HSE06 hybrid DFT gives RbTlSiS₃ (space group C2/m) a mean atomic volume of 30.0 Å^3/atom. r2SCANh gives Hg₁₅Cd₁₇O₃₂ (space group C2/m) (spin polarization neglected) a mean atomic volume of 15.5 Å^3/atom. r2SCAN+rVV10 gives BiIn2AsS6 (space group Cm) a mean atomic volume of 23.1 Å^3/atom. r2SCAN+rVV10 gives Sc3AlC3 (space group Pmma) a mean atomic volume of 14.5 Å^3/atom. r2SCAN meta-GGA predicts that PtGeBi (space group P2/m) has a mean atomic volume of 22.7 Å^3/atom. r2SCAN meta-GGA gives TiCoAs (space group Pnma) a mean atomic volume of 13.3 Å^3/atom. r2SCAN meta-GGA gives La₃Ni₆Si₂ (space group Im3̄m) a mean atomic volume of 16.5 Å^3/atom. r2SCAN+U predicts that alpha-sodium trioxovanadate(V) (space group C2/c) has a mean atomic volume of 13.9 Å^3/atom. Experimentally, NaVO3 (Cc) has a volume of 13.74 Å³/atom (diffraction).